Computed values

Crystal & Symmetry & Case & expt. & Functional & Remark & Result \\
\hline
RuCu$_3$Al$_4$ & #123 & - & - & HSE & - & mean atomic volume 13.3 A^3/atom \\
LiScSn2O6 & R3 & +1.2% uniaxial strain along [0001] & - & GGA-PBEsol & - & lowest Γ-point phonon frequency excluding acoustic modes (imaginary reported as negative) 161.7 cm-1 \\
NbSe2 & P42/mnm & at 2.5 GPa & NbSe2 (P-6m2) at ambient pressure: volume = 22.24 Å³/atom (diffraction) & OFR2 & - & mean atomic volume 22.4 A^3/atom \\
InGeTe$_2$ & #166 & - & - & GGA-PBEsol & - & lowest Γ-point phonon frequency excluding acoustic modes (imaginary reported as negative) 69.13 cm-1; basal-plane ρ$_e$-ph at 300 K 40.08 μΩ cm; ρ$_{ph}$(300 K) along c 36.78 μΩ cm; total EPC strength λ 0.870; electronic MFP λ$_e$ (T = 300 K) 4.217 nm \\
Ga3BN2P2 & P-4m2 & - & - & BEEF-vdW & without LO-TO splitting & highest optical phonon frequency at Γ 697 cm-1 \\
AuInTeSe & P1 & - & - & DFT-LDA & doubtful: it includes the strain energy of another functional's geometry & formation energy from the elements -0.15 eV atom⁻¹ \\
Ca$_2$Cu$_2$Sn & #65 & - & - & HSE & without LO-TO splitting & highest optical phonon frequency at Γ 185 cm-1 \\
Ca$_2$Rh$_3$Ni & #166 & -1% uniaxial strain along [1-100] & - & r²SCAN & - & mean atomic volume 16.8 A^3/atom \\